| Compound | Space group | Theory | Cohesive energy by AFQMC [eV per atom] | Share of the cohesive energy that comes from correlation [%] | measured |
|---|---|---|---|---|---|
| anti-Ruddlesden-Popper Sr4Sb2O | I4/mmm | AFQMC on cohesion (with the RPA's size correction) | 3.92 | 38.3 | - |
| Mg2BaP2 | No. 164 | AFQMC on cohesion (with the RPA's size correction) | 3.565 | 39 | - |
| Cd2SrK2O4 | No. 12 | AFQMC on cohesion (with the RPA's size correction) | 3.51 | 47.4 | - |
| CdBeGe2P4 | No. 82 | AFQMC on cohesion (with the RPA's size correction) | 3.57 | 49 | - |
| In2SiTe | No. 122 | AFQMC on cohesion (with the RPA's size correction) | 3.21 | 44.9 | - |
| CdNaRbO2 | No. 15 | AFQMC on cohesion (with the RPA's size correction) | 3.03 | 52 | - |
| 1T-germanium disulfide | - | AFQMC on cohesion (with the RPA's size correction) | 3.617 | 57 | GeS2 (phase not stated): cohesive energy 3.63 eV per atom (heats of formation) |
| SnHgRb2Te4 | No. 121 | AFQMC on cohesion (with the RPA's size correction) | 2.56 | 49 | - |
| Cu2BeGeS4 | I-42m | AFQMC on cohesion (with the RPA's size correction) | 4.005 | 45 | - |
| pseudocubic Si3P4 | P-43m | AFQMC on cohesion (with the RPA's size correction) | 4.17 | 49.6 | - |
| zinc-blende BP | F-43m | AFQMC on cohesion (with the RPA's size correction) | 5.26 | 35.3 | cohesive energy 5.14 eV per atom (with the zero-point energy taken out) |
| CsCaN3O6 | No. 146 | AFQMC on cohesion (with the RPA's size correction) | 4.13 | 56 | - |
| Mg2BaF6 | No. 123 | AFQMC on cohesion (with the RPA's size correction) | 5.057 | 24 | - |
| rocksalt barium oxide | - | AFQMC on cohesion (with the RPA's size correction) | 5.12 | 40.4 | cohesive energy 235 kcal/mol (rock salt) |
| Te | P3121 | AFQMC on cohesion (with the RPA's size correction) | 2.38 | 89 | cohesive energy 199 kJ/mol, or 2.06 eV per atom (enthalpy of atomization) |
| Ca3SrO4 | No. 221 | AFQMC on cohesion (with the RPA's size correction) | 5.401 | 34 | - |
| MgB2O4 (magnesium metaborate) | No. 15 | AFQMC on cohesion (with the RPA's size correction) | 6.31 | 28 | - |
| CdCN2 (cadmium cyanamide) | No. 166 | AFQMC on cohesion (with the RPA's size correction) | 4.52 | 43.8 | - |
| zinc-blende ZnSe | F-43m | AFQMC on cohesion (with the RPA's size correction) | 2.88 | 39 | cohesive energy 2.58 eV per atom (heats of formation) |
| CdSc2O4 | Fd-3m | AFQMC on cohesion (with the RPA's size correction) | 6.009 | 33 | - |
| AlCdSbTe | No. 160 | AFQMC on cohesion (with the RPA's size correction) | 2.879 | 47 | - |
| alpha-magnesium sulfate | - | AFQMC on cohesion (with the RPA's size correction) | 4.736 | 41 | MgSO4 (phase not stated): cohesive energy 2708.1 kJ/mol (enthalpy of atomisation at 298 K) |
| K2P | No. 166 | AFQMC on cohesion (with the RPA's size correction) | 2.10 | 58.6 | - |
| BiCuOSe (bismuth copper oxyselenide) | No. 129 | AFQMC on cohesion (with the RPA's size correction) | 3.585 | 65 | - |
| Al2Te2Se | No. 44 | AFQMC on cohesion (with the RPA's size correction) | 3.626 | 40 | - |
| YInSe2 | R-3m | AFQMC on cohesion (with the RPA's size correction) | 4.59 | 35 | - |
| GeTe (germanium telluride) | No. 62 | AFQMC on cohesion (with the RPA's size correction) | 3.169 | 63 | GeTe (R3m): cohesive energy 589 kJ/mol, or 3.05 eV per atom (heats of formation) |
| BiAl2As | No. 122 | AFQMC on cohesion (with the RPA's size correction) | 3.47 | 47.3 | - |
| Al2Li2SiO6 | No. 21 | AFQMC on cohesion (with the RPA's size correction) | 5.90 | 28 | - |
| BiScB2O6 | No. 148 | AFQMC on cohesion (with the RPA's size correction) | 6.18 | 33 | - |
| alpha-lithium aluminate | - | AFQMC on cohesion (with the RPA's size correction) | 5.70 | 30 | - |
| ilmenite-type zinc metastannate | No. 148 | AFQMC on cohesion (with the RPA's size correction) | 4.39 | 45 | - |